Simulation summary

SrCa4Ag5 in P4/mmm, +1% biaxial strain in the (001) plane by BLYP → density of states within about 0.2 eV of the Fermi energy 0.734 states/eV per atom
LaRhPtSi$_2$ in P4/nmm by HSE → theoretical bandgap 0.00 eV
RbKCdO$_2$ in I4mm by HSE → theoretical bandgap 2.99 eV
CrPd$_5$P in P4/mmm by MACE-MPA-0 (machine-learned potential) (remark: without LO-TO splitting) → highest optical phonon frequency at Γ 279 cm-1
Ba$_4$SbAsBr$_2$ in I-4m2, on the lattice of Sr4SbAsBr2 by r²SCAN → mean distance to the closest neighbouring atom 3.195 Å, average nearest-neighbor distance at the 6-coordinate Ba site 3.270 Å
SnSb2O6 in C2/c by MACE-MPA-0 (machine-learned potential) → cell volume per atom 13.6 Å³ per atom
Hg2BiSbO6 in R-3 by PET-OMat-S (machine-learned potential) (remark: without LO-TO splitting) → highest optical phonon frequency at Γ 616 cm-1
CdZnS$_2$ in P4/mmm by r²SCAN → density of states within about 0.2 eV of the Fermi energy 0.149 states/eV per atom
Pt$_3$Cu$_4$ in R3m, at 6 GPa by r²SCAN → volume change -2.673 %
antipolar orthorhombic zirconia, +0.8% biaxial strain in the (001) plane by vdW-DF2 → theoretical smallest valence-to-conduction band gap at the same k-point 3.791 eV [experimental value: unstrained ZrO2 (monoclinic, P21/c): smallest direct gap = 5.3 eV (electron energy loss spectroscopy)]
Sb$_2$InSe$_4$Cl in C2/m by GGA-PBEsol → average nearest-neighbor distance at the 8-coordinate Sb site 3.061 Å
Mg$_2$HfPb in P4/mmm, +6.75% shear strain between [100] and [001] by WC → theoretical bandgap 0.00 eV
AgCu$_2$O$_4$ in Imma by r²SCAN (remark: doubtful: it includes the strain energy of another functional's geometry) → total energy minus that of the P-1 configuration in which 67% of pairs are unlike 57.92 meV/atom
NiAgCu5 in R3m by DFT-LDA → density of states within about 0.2 eV of the Fermi energy 0.442 states/eV per atom
Al$_4$B$_3$As$_7$ in R3m by PET-OMAD-S (machine-learned potential) → formation energy from the elements -0.03 eV/atom
NbCrSe$_5$ in P2$_1$/m by HSE → magnetization M 0.43 μB/atom
BaMn$_2$PSb in I4mm by MACE-MPA-0 (machine-learned potential) → elastic stiffness constant C$_{44}$ 48.16 GPa, Voigt-Reuss-Hill Poisson ratio ν$_{VRH}$ 0.247, polycrystalline longitudinal sound velocity 3.950 km/s, S-wave velocity of the polycrystalline material 2.290 km/s, Debye temperature from elastic wave velocities 273.2 K
Y3CuAg2Sn3 in P-62m by PET-MAD-S 1.6 (machine-learned potential) → arithmetic mean of the Voigt and Reuss shear moduli 33.69 GPa, E$_{VRH}$ 88.17 GPa, elastic stiffness constant C$_{11}$ 120.0 GPa, elastic stiffness constant C$_{12}$ 46.13 GPa, elastic stiffness constant C$_{13}$ 64.25 GPa, elastic stiffness constant C$_{33}$ 101.6 GPa
CaFeSb$_2$O$_6$ in R3 by PBEsol+DMFT → largest paramagnetic-state d-shell local moment at long times 3.846 μB, largest instantaneous d-shell magnetic moment 3.869 μB
Al$_3$Ga in Pm-3m by r²SCAN → cell volume per atom 16.1 Å³ per atom
Ru11Si5 in Pm-3m by MACE-MPA-0 (machine-learned potential) (remark: doubtful: the cell is unstable against strain in DFT) → B$_0$ 276 GPa
MnFe$_8$Pd$_2$Ni in Pmm2, +1.2% uniaxial strain along [001] by GGA-PBEsol (remark: doubtful) → magnetization M 1.33 μB/atom
YIn$_2$AlN$_4$ in I4/mmm by r²SCAN → electron band mass 0.12 mₑ
In$_2$TeSe in P6$_3$mc by HSE06+D3 (remark: without LO-TO splitting) → highest optical phonon frequency at Γ 216 cm-1
post-perovskite ferric oxide in Cmcm by r²SCAN → a-axis lattice constant 2.833 Å, lattice parameter b 9.407 Å, c lattice constant 7.202 Å, mass density 5.526 g/cm^3, mean distance to the closest neighbouring atom 2.006 Å, shortest bond length from O to its first coordination sphere 2.002 Å [experimental value: Fe2O3 (hematite, R-3c): density = 5.26 g/cm³ (specific gravity)]
Al$_3$B$_3$Sb$_4$As$_2$ in P3m1 by r²SCAN → cell volume per atom 21.8 Å³ per atom
In2Ga2BAs5 in Cm, -2% uniaxial strain along [100] by HSE → a-axis lattice constant 12.98 Å, lattice parameter b 3.984 Å, c lattice constant 9.825 Å, mass density 5.587 g/cm^3, mean distance to the closest neighbouring atom 2.337 Å, shortest bond length from In to its first coordination sphere 2.569 Å
V6RuCo in Pm-3 by PET-OMat-S (machine-learned potential) → cell volume per atom 13.1 Å³ per atom
KLaCl$_4$ in P4/mmm by r²SCAN → formation energy from the elements -2.60 eV/atom
LuNb2Al4 in I4/mmm, +3% biaxial strain in the (001) plane by HSE → theoretical bandgap 0.00 eV
TiVSn$_2$S$_8$ in P-3m1, -3.6% biaxial strain in the (0001) plane, other dimensions held by HLE17 → magnetization M 0.08 μB/atom
Pd$_8$Cu in I4/mmm by GGA-PBEsol → elastic stiffness constant C$_{33}$ 246.1 GPa, elastic stiffness constant C$_{44}$ 89.16 GPa, Voigt-Reuss-Hill Poisson ratio ν$_{VRH}$ 0.360, polycrystalline longitudinal sound velocity 4.885 km/s, S-wave velocity of the polycrystalline material 2.281 km/s, Debye temperature from elastic wave velocities 315.5 K